Calculated properties

[r²SCAN] MgNi6Ge6 (space group P6/mmm), (10-11) surface, 7.6 Å film: density of states within about 0.2 eV of the Fermi energy = 0.463 states/eV per atom
[r²SCAN] Al3 Pt2 (space group P-3m1), Na atom occupying an Al lattice site (Na(Al)) (6-fold site), 1 in 18: density of states within about 0.4 eV of the Fermi energy = 0.200 states/eV per atom
[r2SCAN+D4] ordered Ga0.8Al0.2P0.6As0.4 (space group R3m), In atom occupying a Ga lattice site (In(Ga)) (site 1 of 4), 1 in 16: ΔE_sub = 0.55 eV
[mBEEF] Al4 Ir3 (0001) surface (space group R-3m), 13.5 Å film (remark: doubtful: it includes the strain energy of another functional's geometry): specific surface energy = 1.75 J/m²
[optPBE-vdW] Ga1 S1 (space group R-3m), vanadium atom occupying a S lattice site, 7.14% V (remark: doubtful: the moment doesn't fit the electron count, so bands are partly filled on this k-mesh): calculated largest gap near EF = 0.778 eV, calculated gap between the highest occupied and lowest unoccupied levels = 0.000 eV; vs expt.: Ga1 S1 (3-layer polytype, R-3m): band gap = 2.55 eV (film, room-temperature photoluminescence)
[PET-OMat-S (machine-learned potential)] Ba1 Mg1 N1 Sr1 Zn1 (space group Pmmm): cell volume per atom = 26.5 Å3/atom
[DFT-LDA] Ge4 Ni4 Sc3 (space group Immm), neutral Ni on the Ge site (Ni(Ge)) (9-fold site), 33-atom cell (remark: doubtful: the average over energy may be far from the value at the Fermi level itself, and can even change the other way): density of states within about 0.4 eV of the Fermi energy = 0.617 states/eV per atom
[GGA-PBEsol] Cu1 Pt2 Y1 (space group P4/mmm), neutral Cu on the Y site (Cu(Y)), 32-atom cell, from the pure elements (remark: doubtful): energy of formation = 2.85 eV
[MS0] Co1 I2 O6 (space group P2_1), N atom occupying an O lattice site (N(O)) (site 1 of 6), 1 in 24 (remark: doubtful: it includes the strain energy of another functional's geometry): ΔE_sub = 4.30 eV
[HSE] C1 N2 Ti6 (001) surface (space group P4_2/mnm), 13.7 Å film (remark: doubtful: it includes the strain energy of another functional's geometry): specific surface energy = 2.88 J/m²
[r²SCAN] Ge1 Nb3 Si2 Ti3, slab cut parallel to the (10-10) plane, about 12 Å thick (on the ordered crystal's own axes): density of states within about 0.2 eV of the Fermi energy = 0.793 states/eV per atom
[HSE] Nb1 Ta3 V1 (100) surface (space group C2/m), 13.2 Å film: vacuum work function = 3.59 eV